First-principles data

β-O2Pt (No. 58), temperature: 300
functional: r2SCAN
r2SCAN-BTE phonon thermal conductivity at 300 K, maximised over all directions: 192.15 W/mK
smallest eigenvalue of the κL tensor at 300 K (r2SCAN-BTE): 88.61 W/mK
κL anisotropy (max/min) at 300 K from the r²SCAN phonon BTE: 2.17
directionally averaged lattice thermal conductivity κl at 300 K for a monoisotopic composition (Peierls–Boltzmann equation, r2SCAN): 129.26 W/mK
mean fractional phonon linewidth at T = 300 K from r²SCAN Boltzmann transport calculations: 0.3 %
phonon mean free path at 50% cumulative lattice thermal conductivity at 300 K (BTE, r2SCAN): 154.3 nm

ZrCuSiAs-type AsLaOZn, temperature: 300
functional: r2SCAN
r2SCAN-BTE phonon thermal conductivity at 300 K, maximised over all directions: 7.40 W/mK
κ_lat along the lowest-conductivity axis (T = 300 K, r²SCAN): 3.06 W/mK
lattice thermal conductivity anisotropy κ_max/κ_min at 300 K (r2SCAN): 2.4
directionally averaged lattice thermal conductivity κl at 300 K for a monoisotopic composition (Peierls–Boltzmann equation, r2SCAN): 6.00 W/mK
r2SCAN average phonon linewidth-to-frequency ratio at 300 K: 2.0 %
wave-like tunneling fraction of the lattice thermal conductivity at 300 K from the Boltzmann transport equation with r2SCAN: 2 %

La2ThO4Te (P4/nmm), temperature: 300
functional: r2SCAN
r2SCAN-BTE phonon thermal conductivity at 300 K, maximised over all directions: 8.19 W/mK
κ_lat along the lowest-conductivity axis (T = 300 K, r²SCAN): 1.91 W/mK
lattice thermal conductivity anisotropy κ_max/κ_min at 300 K (r2SCAN): 4.3
directionally averaged lattice thermal conductivity κl at 300 K for a monoisotopic composition (Peierls–Boltzmann equation, r2SCAN): 6.17 W/mK
r2SCAN average phonon linewidth-to-frequency ratio at 300 K: 1.9 %
4ph scattering rate Γ_4ph normalised by the total rate for heat-carrying modes at 300 K (BTE with r2SCAN force constants): 7 %

rocksaline MgN2W, temperature: 300
functional: r2SCAN
r2SCAN-BTE phonon thermal conductivity at 300 K, maximised over all directions: 96.95 W/mK
κ_lat along the lowest-conductivity axis (T = 300 K, r²SCAN): 40.33 W/mK
lattice thermal conductivity anisotropy κ_max/κ_min at 300 K (r2SCAN): 2.4
directionally averaged lattice thermal conductivity κl at 300 K for a monoisotopic composition (Peierls–Boltzmann equation, r2SCAN): 89.82 W/mK
r2SCAN average phonon linewidth-to-frequency ratio at 300 K: 0.4 %
4ph scattering rate Γ_4ph normalised by the total rate for heat-carrying modes at 300 K (BTE with r2SCAN force constants): 3 %

CaCo2PdO6 (C2/m), temperature: 300
functional: r2SCAN
r2SCAN-BTE phonon thermal conductivity at 300 K, maximised over all directions: 34.04 W/mK
κ_lat along the lowest-conductivity axis (T = 300 K, r²SCAN): 6.12 W/mK
lattice thermal conductivity anisotropy κ_max/κ_min at 300 K (r2SCAN): 5.6
directionally averaged lattice thermal conductivity κl at 300 K for a monoisotopic composition (Peierls–Boltzmann equation, r2SCAN): 23.21 W/mK
r2SCAN average phonon linewidth-to-frequency ratio at 300 K: 0.6 %
4ph scattering rate Γ_4ph normalised by the total rate for heat-carrying modes at 300 K (BTE with r2SCAN force constants): 5 %

La4O4PoSe (No. 123), temperature: 300
functional: r2SCAN+rVV10
r2SCAN-BTE phonon thermal conductivity at 300 K, maximised over all directions: 8.00 W/mK
lowest directional κL at 300 K (r2SCAN+vdW): 2.60 W/mK
ratio of the largest to the smallest principal lattice thermal conductivity at 300 K in r2SCAN with van der Waals interactions: 3.1
directionally averaged lattice thermal conductivity κl at 300 K for a monoisotopic composition (Peierls–Boltzmann equation, r2SCAN): 6.24 W/mK
average frequency-normalised phonon broadening at 300 K from r2SCAN including dispersion interactions: 1.7 %
wave-like tunneling fraction of the lattice thermal conductivity at 300 K from the Boltzmann transport equation with r2SCAN: 2 %

lithium niobate-type MgO3Ti
functional: r2SCAN
r2SCAN-BTE phonon thermal conductivity at 300 K, maximised over all directions: 12.74 W/mK
phonon mean free path at 50% cumulative lattice thermal conductivity at 300 K (BTE, r2SCAN): 31.2 nm
directionally averaged lattice thermal conductivity κl at 300 K for a monoisotopic composition (Peierls–Boltzmann equation, r2SCAN): 12.72 W/mK
4ph scattering rate Γ_4ph normalised by the total rate for heat-carrying modes at 300 K (BTE with r2SCAN force constants): 4 %

antifluorite Ca2Ge, temperature: 300
functional: r2SCAN
r2SCAN-BTE phonon thermal conductivity at 300 K, maximised over all directions: 6.52 W/mK
directionally averaged lattice thermal conductivity κl at 300 K for a monoisotopic composition (Peierls–Boltzmann equation, r2SCAN): 6.77 W/mK
4ph scattering rate Γ_4ph normalised by the total rate for heat-carrying modes at 300 K (BTE with r2SCAN force constants): 9 %
phonon mean free path at 50% cumulative lattice thermal conductivity at 300 K (BTE, r2SCAN): 14.6 nm

Br2LuNdO2 (No. 129), temperature: 300
functional: r2SCAN+rVV10
r2SCAN-BTE phonon thermal conductivity at 300 K, maximised over all directions: 5.41 W/mK
directionally averaged lattice thermal conductivity κl at 300 K for a monoisotopic composition (Peierls–Boltzmann equation, r2SCAN): 3.81 W/mK
4ph scattering rate Γ_4ph normalised by the total rate for heat-carrying modes at 300 K (BTE with r2SCAN force constants): 14 %
phonon mean free path at 50% cumulative lattice thermal conductivity at 300 K (BTE, r2SCAN): 6.9 nm

Ag3Cs3P2 (No. 166), temperature: 300
functional: r2SCAN
r2SCAN-BTE phonon thermal conductivity at 300 K, maximised over all directions: 0.65 W/mK
directionally averaged lattice thermal conductivity κl at 300 K for a monoisotopic composition (Peierls–Boltzmann equation, r2SCAN): 0.62 W/mK
r2SCAN average phonon linewidth-to-frequency ratio at 300 K: 4.1 %
wave-like tunneling fraction of the lattice thermal conductivity at 300 K calculated with r2SCAN: 19 %
4ph scattering rate Γ_4ph normalised by the total rate for heat-carrying modes at 300 K (BTE with r2SCAN force constants): 21 %
phonon mean free path at 50% cumulative lattice thermal conductivity at 300 K (BTE, r2SCAN): 6.4 nm

Na2LiAlF6 (P21/c), temperature: 300
functional: r2SCAN
r2SCAN-BTE phonon thermal conductivity at 300 K, maximised over all directions: 2.46 W/mK
directionally averaged lattice thermal conductivity κl at 300 K for a monoisotopic composition (Peierls–Boltzmann equation, r2SCAN): 2.25 W/mK
4ph scattering rate Γ_4ph normalised by the total rate for heat-carrying modes at 300 K (BTE with r2SCAN force constants): 17 %
phonon mean free path at 50% cumulative lattice thermal conductivity at 300 K (BTE, r2SCAN): 12.8 nm

BiHo3O3 (No. 12), temperature: 300
functional: r2SCAN
r2SCAN-BTE phonon thermal conductivity at 300 K, maximised over all directions: 2.65 W/mK
directionally averaged lattice thermal conductivity κl at 300 K for a monoisotopic composition (Peierls–Boltzmann equation, r2SCAN): 1.99 W/mK
4ph scattering rate Γ_4ph normalised by the total rate for heat-carrying modes at 300 K (BTE with r2SCAN force constants): 15 %
phonon mean free path at 50% cumulative lattice thermal conductivity at 300 K (BTE, r2SCAN): 21.9 nm
lattice contribution to the thermal conductivity along a at 300 K (Boltzmann transport, r2SCAN functional): 1.80 W/mK
r2SCAN lattice thermal conductivity κL in the b direction at 300 K from the phonon Boltzmann equation: 2.65 W/mK

chalcopyrite As2SiZn, temperature: 300
functional: r2SCAN
r2SCAN-BTE phonon thermal conductivity at 300 K, maximised over all directions: 22.70 W/mK
directionally averaged lattice thermal conductivity κl at 300 K for a monoisotopic composition (Peierls–Boltzmann equation, r2SCAN): 22.97 W/mK
4ph scattering rate Γ_4ph normalised by the total rate for heat-carrying modes at 300 K (BTE with r2SCAN force constants): 9 %
phonon mean free path at 50% cumulative lattice thermal conductivity at 300 K (BTE, r2SCAN): 256.8 nm
lattice contribution to the thermal conductivity along a at 300 K (Boltzmann transport, r2SCAN functional): 22.70 W/mK
r2SCAN lattice thermal conductivity κL in the b direction at 300 K from the phonon Boltzmann equation: 22.70 W/mK
observed: thermal conductivity = 14 W/(m K) (300 K)

Al2O6SiSr (No. 63), temperature: 300
functional: r2SCAN
r2SCAN-BTE phonon thermal conductivity at 300 K, maximised over all directions: 25.66 W/mK
κ_lat along the lowest-conductivity axis (T = 300 K, r²SCAN): 8.55 W/mK
lattice thermal conductivity anisotropy κ_max/κ_min at 300 K (r2SCAN): 3.0
directionally averaged lattice thermal conductivity κl at 300 K for a monoisotopic composition (Peierls–Boltzmann equation, r2SCAN): 19.49 W/mK
r2SCAN average phonon linewidth-to-frequency ratio at 300 K: 0.9 %
wave-like tunneling fraction of the lattice thermal conductivity at 300 K from the Boltzmann transport equation with r2SCAN: 4 %

PRhS (No. 29), temperature: 300
functional: r2SCAN
r2SCAN-BTE phonon thermal conductivity at 300 K, maximised over all directions: 41.06 W/mK
smallest eigenvalue of the κL tensor at 300 K (r2SCAN-BTE): 33.61 W/mK
κL anisotropy (max/min) at 300 K from the r²SCAN phonon BTE: 1.22
directionally averaged lattice thermal conductivity κl at 300 K for a monoisotopic composition (Peierls–Boltzmann equation, r2SCAN): 38.60 W/mK
mean fractional phonon linewidth at T = 300 K from r²SCAN Boltzmann transport calculations: 0.2 %
wave-like tunneling fraction of the lattice thermal conductivity at 300 K from the Boltzmann transport equation with r2SCAN: 0.0 %

monoclinic BaCO3, temperature: 300
functional: r2SCAN
r2SCAN-BTE phonon thermal conductivity at 300 K, maximised over all directions: 2.20 W/mK
directionally averaged lattice thermal conductivity κl at 300 K for a monoisotopic composition (Peierls–Boltzmann equation, r2SCAN): 1.88 W/mK
4ph scattering rate Γ_4ph normalised by the total rate for heat-carrying modes at 300 K (BTE with r2SCAN force constants): 28 %
phonon mean free path at 50% cumulative lattice thermal conductivity at 300 K (BTE, r2SCAN): 11.0 nm

ordered NaBr0.4Cl0.6 (No. 166), temperature: 300
functional: r2SCAN
r2SCAN-BTE phonon thermal conductivity at 300 K, maximised over all directions: 2.20 W/mK
directionally averaged lattice thermal conductivity κl at 300 K for a monoisotopic composition (Peierls–Boltzmann equation, r2SCAN): 2.00 W/mK
4ph scattering rate Γ_4ph normalised by the total rate for heat-carrying modes at 300 K (BTE with r2SCAN force constants): 20 %
phonon mean free path at 50% cumulative lattice thermal conductivity at 300 K (BTE, r2SCAN): 7.5 nm

AsBaFZn (No. 129), temperature: 300
functional: r2SCAN+rVV10
r2SCAN-BTE phonon thermal conductivity at 300 K, maximised over all directions: 5.34 W/mK
lowest directional κL at 300 K (r2SCAN+vdW): 3.62 W/mK
ratio of the largest to the smallest principal lattice thermal conductivity at 300 K in r2SCAN with van der Waals interactions: 1.5
directionally averaged lattice thermal conductivity κl at 300 K for a monoisotopic composition (Peierls–Boltzmann equation, r2SCAN): 4.79 W/mK
average frequency-normalised phonon broadening at 300 K from r2SCAN including dispersion interactions: 2.0 %
wave-like tunneling fraction of the lattice thermal conductivity at 300 K from the Boltzmann transport equation with r2SCAN: 3 %

AuCsK2O2 (No. 58), temperature: 300
functional: r2SCAN
r2SCAN-BTE phonon thermal conductivity at 300 K, maximised over all directions: 0.90 W/mK
smallest eigenvalue of the κL tensor at 300 K (r2SCAN-BTE): 0.77 W/mK
κL anisotropy (max/min) at 300 K from the r²SCAN phonon BTE: 1.17
directionally averaged lattice thermal conductivity κl at 300 K for a monoisotopic composition (Peierls–Boltzmann equation, r2SCAN): 0.82 W/mK
wave-like tunneling fraction of the lattice thermal conductivity at 300 K calculated with r2SCAN: 22 %
4ph scattering rate Γ_4ph normalised by the total rate for heat-carrying modes at 300 K (BTE with r2SCAN force constants): 18 %

delafossite CuRhO2 (R-3m), temperature: 300
functional: r2SCAN
r2SCAN-BTE phonon thermal conductivity at 300 K, maximised over all directions: 75.75 W/mK
smallest eigenvalue of the κL tensor at 300 K (r2SCAN-BTE): 71.70 W/mK
κL anisotropy (max/min) at 300 K from the r²SCAN phonon BTE: 1.06
directionally averaged lattice thermal conductivity κl at 300 K for a monoisotopic composition (Peierls–Boltzmann equation, r2SCAN): 76.47 W/mK
mean fractional phonon linewidth at T = 300 K from r²SCAN Boltzmann transport calculations: 0.6 %
wave-like tunneling fraction of the lattice thermal conductivity at 300 K from the Boltzmann transport equation with r2SCAN: 0.0 %

BeCu2Se4Si (No. 121), temperature: 300
functional: r2SCAN
r2SCAN-BTE phonon thermal conductivity at 300 K, maximised over all directions: 8.65 W/mK
directionally averaged lattice thermal conductivity κl at 300 K for a monoisotopic composition (Peierls–Boltzmann equation, r2SCAN): 8.08 W/mK
4ph scattering rate Γ_4ph normalised by the total rate for heat-carrying modes at 300 K (BTE with r2SCAN force constants): 13 %
phonon mean free path at 50% cumulative lattice thermal conductivity at 300 K (BTE, r2SCAN): 102.7 nm

Ce2NOSb (No. 67), temperature: 300
functional: r2SCAN
r2SCAN-BTE phonon thermal conductivity at 300 K, maximised over all directions: 9.51 W/mK
κ_lat along the lowest-conductivity axis (T = 300 K, r²SCAN): 2.67 W/mK
lattice thermal conductivity anisotropy κ_max/κ_min at 300 K (r2SCAN): 3.6
directionally averaged lattice thermal conductivity κl at 300 K for a monoisotopic composition (Peierls–Boltzmann equation, r2SCAN): 6.90 W/mK
mean fractional phonon linewidth at T = 300 K from r²SCAN Boltzmann transport calculations: 1.5 %
wave-like tunneling fraction of the lattice thermal conductivity at 300 K from the Boltzmann transport equation with r2SCAN: 2 %

cubic YOF (F-43m), temperature: 300, grain: 20
functional: r2SCAN
r2SCAN-BTE phonon thermal conductivity at 300 K, maximised over all directions: 13.76 W/mK
directionally averaged lattice thermal conductivity κl at 300 K for a monoisotopic composition (Peierls–Boltzmann equation, r2SCAN): 13.76 W/mK
4ph scattering rate Γ_4ph normalised by the total rate for heat-carrying modes at 300 K (BTE with r2SCAN force constants): 5 %
phonon mean free path at 50% cumulative lattice thermal conductivity at 300 K (BTE, r2SCAN): 22.0 nm

InO3Y (No. 185), temperature: 300
functional: r2SCAN
r2SCAN-BTE phonon thermal conductivity at 300 K, maximised over all directions: 12.66 W/mK
directionally averaged lattice thermal conductivity κl at 300 K for a monoisotopic composition (Peierls–Boltzmann equation, r2SCAN): 12.26 W/mK
4ph scattering rate Γ_4ph normalised by the total rate for heat-carrying modes at 300 K (BTE with r2SCAN force constants): 3 %
phonon mean free path at 50% cumulative lattice thermal conductivity at 300 K (BTE, r2SCAN): 101.6 nm